First-principles data

Q: What does DFT (PBEsol) give for In4P2AsSb (I-4)?
A: The enthalpy of formation is -0.15 eV/atom.

Experimentally, MnWO4 (P2/c) has a formation enthalpy of -1305 kJ/mol (powder, 298.15 K).
Task: estimate the DFT (PBEsol) result for MnWO4 (Cmcm) (remark: not the ground state).
Answer: enthalpy of formation -1.90 eV/atom

Q: What does AM05 give for NiCuCo2Mo4 (Pmm2) (superlattice, 1/1 stacking) (remark: doubtful: it includes the strain energy of another functional's geometry)?
A: The enthalpy of formation is 0.05 eV/atom.

When SrSiO3 (hexagonal) is measured, the formation enthalpy is -1646 kJ/mol.
Task: estimate the DFT (r2SCAN) result for cubic perovskite SrSiO3.
Answer: enthalpy of formation -3.02 eV/atom

As measured, CuF2 (monoclinic, P21/c) has a formation enthalpy of -538.9 kJ/mol (298 K).
Task: estimate the DFT (PBEsol) result for CuF2 (P42/mnm) (remark: doubtful: it relaxed to a cell whose proportions differ from the given one's by over 8%).
Answer: enthalpy of formation -1.50 eV/atom

Q: What does DFT-LDA give for InHS (P-1) (remark: doubtful: it includes the strain energy of another functional's geometry)?
A: The enthalpy of formation is -0.40 eV/atom.

Q: What does DFT-LDA give for MnCrAs2 (Pmn2_1) (remark: doubtful: it includes the strain energy of another functional's geometry)?
A: The enthalpy of formation is -0.27 eV/atom.

Q: What does DFT (PBEsol) give for CuCNSe (R3m)?
A: The enthalpy of formation is 0.30 eV/atom.

Task: estimate the DFT (PBEsol) result for Cu2SnIn (P-3m1) (superlattice, 2/2 stacking).
Answer: enthalpy of formation -0.02 eV/atom

Q: What does DFT (PBEsol) give for AlCo2 (Fd-3m)?
A: The enthalpy of formation is -0.16 eV/atom.

Task: estimate the DFT (r2SCAN) result for Cu2GeTeSe2 (Cmc2_1).
Answer: enthalpy of formation -0.23 eV/atom

Q: What does vdW-DF-C09 give for MnCuNaTeSe (P3m1) (superlattice, 2/2 stacking) (remark: doubtful: it includes the strain energy of another functional's geometry)?
A: The enthalpy of formation is -0.28 eV/atom.

Q: What does DFT (r2SCAN) give for A15 Nb3Ge?
A: The enthalpy of formation is -0.33 eV/atom.

Q: What does hybrid DFT (HSE06) give for CdAgNaSeS (P3m1) (superlattice, 1/1 stacking)?
A: The enthalpy of formation is -0.69 eV/atom.

Task: estimate the DFT (PBEsol) result for Nd2MnReGe2 (P-4m2) (1 + 1 superlattice).
Answer: enthalpy of formation -0.38 eV/atom

Task: estimate the SevenNet-0 (machine-learned potential) result for Zn2CdSb2 (P-3m1).
Answer: enthalpy of formation -0.01 eV/atom

Task: estimate the mBEEF result for NbIr3 (P63/mmc).
Answer: enthalpy of formation -0.68 eV/atom

Q: What does DFT (r2SCAN) give for Ni3Ir3Zr2 (Pmmm)?
A: The enthalpy of formation is -0.62 eV/atom.

Task: estimate the RPA@r²SCAN result for ScNbCN (P-6m2) (2 + 2 superlattice).
Answer: enthalpy of formation -1.16 eV/atom

Task: estimate the mBEEF result for MoAs2 (C2/m) (remark: doubtful: it includes the strain energy of another functional's geometry).
Answer: enthalpy of formation -0.28 eV/atom

Q: What does BEEF-vdW give for Zr3Ta3AlIr (R3) (1 + 1 superlattice)?
A: The enthalpy of formation is -0.28 eV/atom.

Measurements on MnSe (Fm-3m) find a formation enthalpy of -171.5 kJ/mol (α, 298.15 K).
Task: estimate the rSCAN result for alpha-MnSe (Fm-3m) (remark: not the ground state).
Answer: enthalpy of formation -0.86 eV/atom

Q: What does DFT (r2SCAN) give for VMo2Si3C6 (P3m1)?
A: The enthalpy of formation is 0.09 eV/atom.

Task: estimate the SevenNet-l3i5 (machine-learned potential) result for Ga2ZnIr4Fe (P4/mmm) (remark: doubtful: it relaxed to a cell whose proportions differ from the given one's by over 8%).
Answer: enthalpy of formation -0.27 eV/atom